We ran r²SCAN+D3(BJ) on Al3GaP2As2 (Amm2) (-0.8% uniaxial strain along [100]) and found that its strain energy per atom is 0.565 meV/atom and its axial stress under uniaxial loading (tensile positive) is -1.065 GPa.

When CaMg5Se6 (C2/m) (under an applied pressure of 2 GPa) is calculated with vdW-DF-C09, the calculated band-gap energy is 2.35 eV.

When YCuSn (P63mc) is calculated with DFT (PBEsol), the mean atomic volume is 20.8 A^3/atom.

When Co2AlGe2 (P-3m1) is calculated with DFT (PBEsol), the density of states within about 0.2 eV of the Fermi energy is 0.367 states/eV per atom, the polycrystalline shear modulus in the Voigt-Reuss-Hill approximation is 73.33 GPa, the E_VRH is 190.3 GPa, the elastic stiffness constant C11 is 240.2 GPa, the elastic stiffness constant C12 is 92.05 GPa and the elastic stiffness constant C13 is 102.4 GPa.

We ran DFT (PBEsol) on Bi2O2S (Fmmm) (remark: doubtful: it relaxed to a cell whose proportions differ from the given one's by over 8%) and found that its mean atomic volume is 17.4 A^3/atom.

We ran DFT (r2SCAN) on Al5P2As3 (C2) and found that its direction-averaged hole mass m_h (harmonic mean) is 0.309 mₑ.

When Ti6Ga2C (P4/mmm) is calculated with PET-MAD-S 1.6 (machine-learned potential), the bulk modulus is 123 GPa.

When HgP2 (Pna21) is calculated with DFT (PBEsol), the static dielectric constant is 16.0.

We ran DFT (PBEsol) on Zr3Co4Ge4 (Immm) (biaxially strained by -2.4% in the (001) plane) and found that its density of states within about 0.4 eV of the Fermi energy is 0.689 states/eV per atom, its strain energy per atom is 19.59 meV/atom and its mean in-plane stress σ_∥ (positive = tensile) is -9.500 GPa.

We ran vdW-DF2 on La3YIn4S12 (Pm) (remark: doubtful: it includes the strain energy of another functional's geometry) and found that its formation energy per atom is -1.50 eV atom⁻¹.

We ran hybrid DFT (HSE06) on Sc2GeTe (R3m) and found that its mean atomic volume is 23.5 A^3/atom.

We ran DFT (r2SCAN) on ScPt2Sn (P63/mmc) and found that its mean atomic volume is 18.6 A^3/atom. Experimentally, ScPt2Sn (Fm-3m) has a volume of 17.28 Å³/atom (diffraction).

When Sr4SeSBr4 (C2/m) is calculated with HSE06+D3, the calculated band-gap energy is 4.52 eV.

When GeTiO4 (Cc) (at the lattice parameters of GeSiO4) is calculated with r²SCAN+D3(BJ) (remark: without LO-TO splitting), the highest-frequency Γ mode without LO–TO splitting is 1027 cm⁻¹.

When ScNi4Cu (F-43m) (under an applied pressure of 6 GPa) is calculated with HISS, the mean atomic volume is 11.8 A^3/atom.

When MoWGe4 (Cmmm) is calculated with optB86b-vdW, the mean atomic volume is 15.2 A^3/atom.

We ran DFT (PBEsol) on NiInSn (Ima2) and found that its mean atomic volume is 18.1 A^3/atom.

When BaPb5Sr2Ta4O18 (P-6) is calculated with DFT (r2SCAN), the effective mass of electrons is 1.16 mₑ.

We ran BLYP+D3(BJ) on CaGaH5 (P21) (biaxially strained by +1% in the (001) plane) and found that its calculated E_g (direct) is 3.174 eV.

We ran r²SCAN+rVV10 on AgTi4 (I4/mmm) (+4.5% shear strain between [100] and [001]) and found that its density of states within about 0.2 eV of the Fermi energy is 1.184 states/eV per atom, its strain energy per atom is 7.770 meV/atom and its τ is 3.352 GPa.

We ran optB88-vdW on Co3NiSi8 (Pm-3m) (biaxially strained by +1.5% in the (110) plane) and found that its mean atomic volume is 13.2 A^3/atom.

We ran r²SCAN+rVV10 on TiReSeTe3 (P3m1) and found that its calculated band-gap energy is 0.00 eV.

We ran SevenNet-0 (machine-learned potential) on NbVW (P-3m1) (shear strain of +5.4% between the [0001] and [1-100] directions) (remark: without LO-TO splitting) and found that its highest-frequency Γ mode without LO–TO splitting is 216 cm⁻¹.

When B2 ScRu is calculated with revTPSS, the density of states within about 0.4 eV of the Fermi energy is 0.915 states/eV per atom.

We ran DFT-LDA on FePd3 (P4/mmm) and found that its density of states within about 0.4 eV of the Fermi energy is 1.021 states/eV per atom and its maximum local spin moment is 3.247 μB. Experiment gives FePd3 (ordered, Pm-3m) an ordered moment of 3.1 μB (for Fe).

When YSc2Al3N6 (P-3m1) is calculated with RS-DDH, the calculated E_g (direct) is 1.950 eV.

When AlCl3 (R-3) (under an applied pressure of 4.5 GPa) is calculated with HSE06+D3, the lowest ω_opt(Γ) (< 0 if imaginary) is 132.2 cm⁻¹.

When Pb2Sn2HgSe5 (Cm) is calculated with DFT-LDA (remark: doubtful: it includes the strain energy of another functional's geometry), the formation energy per atom is -0.38 eV atom⁻¹.

When RbSiH3 (P21/m) is calculated with DFT (PBEsol), the static dielectric constant is 7.0.

When Y3LuZn2In2 (I4mm) is calculated with SevenNet-l3i5 (machine-learned potential) (remark: doubtful: it relaxed to a cell whose proportions differ from the given one's by over 8%), the mean atomic volume is 24.6 A^3/atom.

We ran DFT (r2SCAN) on CsZnScF6 (P312) and found that its static dielectric constant is 5.8.

When BaCaPd2O6 (Amm2) is calculated with DD-PBE0, the calculated band-gap energy is 1.55 eV.